a fit to the RPA's screening (on r²SCAN's bands) gives matlockite (lead chloride fluoride) an inverse range of the screening of 1.29 Å⁻¹.
HSE gives ZnBe<sub>3</sub>Te<sub>4</sub> in P-43m, No. 215 a volume of 24 Å³ per atom.
r²SCAN gives the (111) surface plane of Li<sub>2</sub>CdGe in F-43m, No. 216 a surface energy of 0.6 J/m².
HSE gives trirutile magnesium antimonate a theoretical band gap of 3.2 eV. In experiments on it, the optical gap is 4.3 eV (powder, optical).
r²SCAN gives Rb<sub>3</sub>TaO<sub>4</sub> in Pnma, No. 62 a net moment of 0.0 μB per atom.
HSE gives Bi2SnSe4 in R3m a theoretical least direct gap of 0.22 eV.
HSE gives NaYSiO<sub>4</sub> (sodium yttrium orthosilicate) in Pnma, No. 62 a theoretical least direct gap of 6.24 eV.
r²SCAN+rVV10 predicts that Li4SrBi2Te in P4/mmm has a density of 5.39 g/cm³, an energy above competing phases of 46 meV/atom, a cohesive energy of 2.88 eV/atom and a states at Fermi level of 0.05 per eV per atom.
HSE gives TeSeO4 in Cc a theoretical least direct gap of 4.87 eV.
GGA-PBEsol predicts that LiMgF3 in R-3 has an energy of formation of -3.3 eV per atom.
HSE gives 2H-MoSe2 in P63/mmc a theoretical band gap of 1.6 eV. Experimentally, MoSe2 (P63/mmc) has a band gap of 1.1 eV (layer-type).
an independent-particle absorption spectrum (r²SCAN+D4, shifted to HSE06's gap) predicts that W<sub>2</sub>O<sub>5</sub>Cl<sub>2</sub> in C2/m, No. 12 has an electronic permittivity by independent particles of 5.22, a long-wave birefringence by independent particles of 0.356, a long-wave refractive index by independent particles of 2.29 and a theoretical height of the onset of absorption above the band gap of 0.07 eV.
r²SCAN predicts that RbYBr<sub>4</sub> in Cmc2<sub>1</sub>, No. 36 has a density of 3.59 g/cm³, an energy above competing phases of 28 meV/atom and a cohesive energy of 3.80 eV/atom.
r²SCAN gives RbReO4 in I41/a a density of 4.94 g/cm³, an energy above competing phases of -184 meV/atom and a cohesive energy of 5.33 eV/atom. When it is measured, the density is 4.99 g/cm³ (H0_4).
GGA-PBEsol predicts that CaRhSi2 in P21/m has a net moment of 0.0 μB per atom.
strained cells' levels (r²SCAN, without spin-orbit coupling) predicts that Th3As4 in I-43d (temperature: 600, bands: hse06, carriers: holes, doping: 19) has a holes' deformation potential of 2.9 eV.
r²SCAN predicts that YNiAl in P-62m has a share of sunlight that a flat surface absorbs of 41 %, a plasmonic quality −ε1/ε2 at 633 nm of 0.00, a reflectance at 633 nm of 52 %, a transmittance of daylight through a film 10 nm thick of 22 %, a contrast of the reflectance between polarisations at 633 nm of 8 points and a mean ε2 of the transitions between bands from 800 to 2500 nm of 28.8.
r²SCAN+rVV10 predicts that Cs<sub>3</sub>GeI<sub>3</sub>Br<sub>2</sub> in Amm2, No. 38 has a volume of 46 Å³ per atom.
r²SCAN+rVV10 with independent particles and HSE06's gap, at long wavelengths gives KNbO2F2 in P21/m (gap: HSE06, wavelength: 589, thickness: 500) a long-wave refractive index by independent particles of 1.70 and a long-wave birefringence by independent particles of 0.192.
r²SCAN predicts that LiSi<sub>6</sub>S in R-3m, No. 166 has a volume of 19 Å³ per atom.
r²SCAN predicts that ZrNi<sub>3</sub>B<sub>2</sub> in P6/mmm, No. 191 has a largest atomic moment of 0.33 μB, a magnetisation of 0.28 T, a size of the spin polarisation at Fermi level of 34 % and a lead of parallel spins over the best other order of 7.5 meV per magnetic atom.
vdW-DF-cx predicts that NaCl-type stannous selenide has a volume of 27 Å³ per atom. When it is measured, the volume is 27.27 Å³/atom (diffraction).
r²SCAN gives Li<sub>2</sub>PtAg<sub>2</sub> in R-3m, No. 166 a resistivity at 300 K of a square wire 8 nm wide in r2SCAN of 7.3 μΩ cm.
GGA-PBEsol predicts that Pa<sub>2</sub>Ir<sub>3</sub>Al<sub>9</sub> in Cmcm, No. 63 has an energy of formation of -0.7 eV per atom.